First-principles data

a Pourbaix diagram (r2SCAN+U, with tabulated energies of ions and oxides) predicts that Co<sub>2</sub>O<sub>8</sub>TaW (space group #3) has a largest share of its atoms other than O and H that dissolve or leave as gas at pH 0 from 1.23 to 1.8 V of 50 %, a volume of the solids with oxygen that it turns into where it is least stable at pH 0 from 1.23 to 1.8 V, over its own of 0.7 and a largest driving force to decompose in water at pH 0 from 1.23 to 1.8 V of 0.16 eV per atom.

a Pourbaix diagram (r2SCAN+U, with tabulated energies of ions and oxides) predicts that Ba<sub>2</sub>MnO<sub>6</sub>Ta (space group #139) has a largest share of its atoms other than O and H that dissolve or leave as gas at pH 0 from 1.23 to 1.8 V of 75 %, a volume of the solids with oxygen that it turns into where it is least stable at pH 0 from 1.23 to 1.8 V, over its own of 0.3 and a largest driving force to decompose in water at pH 0 from 1.23 to 1.8 V of 0.48 eV per atom.

a Pourbaix diagram (r2SCAN+U, with tabulated energies of ions and oxides) predicts that HfMnO<sub>4</sub> (space group #13) has a largest share of its atoms other than O and H that dissolve or leave as gas at pH 0 from 1.23 to 1.8 V of 100 %, a volume of the solids with oxygen that it turns into where it is least stable at pH 0 from 1.23 to 1.8 V, over its own of 0.0 and a largest driving force to decompose in water at pH 0 from 1.23 to 1.8 V of 0.17 eV per atom.

a Pourbaix diagram (r2SCAN+U, with tabulated energies of ions and oxides) gives trirutile nickel tantalate a largest share of its atoms other than O and H that dissolve or leave as gas at pH 0 from 1.23 to 1.8 V of 33 %, a volume of the solids with oxygen that it turns into where it is least stable at pH 0 from 1.23 to 1.8 V, over its own of 0.8 and a largest driving force to decompose in water at pH 0 from 1.23 to 1.8 V of 0.09 eV per atom.

a Pourbaix diagram (r2SCAN+U, with tabulated energies of ions and oxides) predicts that CoO<sub>4</sub>Ta (space group #12) has a largest share of its atoms other than O and H that dissolve or leave as gas at pH 0 from 1.23 to 1.8 V of 50 %, a volume of the solids with oxygen that it turns into where it is least stable at pH 0 from 1.23 to 1.8 V, over its own of 0.6 and a largest driving force to decompose in water at pH 0 from 1.23 to 1.8 V of 0.16 eV per atom.

a Pourbaix diagram (r2SCAN+U, with tabulated energies of ions and oxides) gives β-manganese dioxide (space group #136) a largest share of its atoms other than O and H that dissolve or leave as gas at pH 0 from 1.23 to 1.8 V of 100 %, a volume of the solids with oxygen that it turns into where it is least stable at pH 0 from 1.23 to 1.8 V, over its own of 0.0 and a largest driving force to decompose in water at pH 0 from 1.23 to 1.8 V of 0.23 eV per atom.

a Pourbaix diagram (r2SCAN+U, with tabulated energies of ions and oxides) gives MnO<sub>5</sub>W (space group #2) a largest share of its atoms other than O and H that dissolve or leave as gas at pH 0 from 1.23 to 1.8 V of 50 %, a volume of the solids with oxygen that it turns into where it is least stable at pH 0 from 1.23 to 1.8 V, over its own of 0.7 and a largest driving force to decompose in water at pH 0 from 1.23 to 1.8 V of 0.17 eV per atom.

a Pourbaix diagram (r2SCAN+U, with tabulated energies of ions and oxides) predicts that SrMnTeO6 (space group P312) has a largest share of its atoms other than O and H that dissolve or leave as gas at pH 0 from 1.23 to 1.8 V of 100 % and a volume of the solids with oxygen that it turns into where it is least stable at pH 0 from 1.23 to 1.8 V, over its own of 0.0.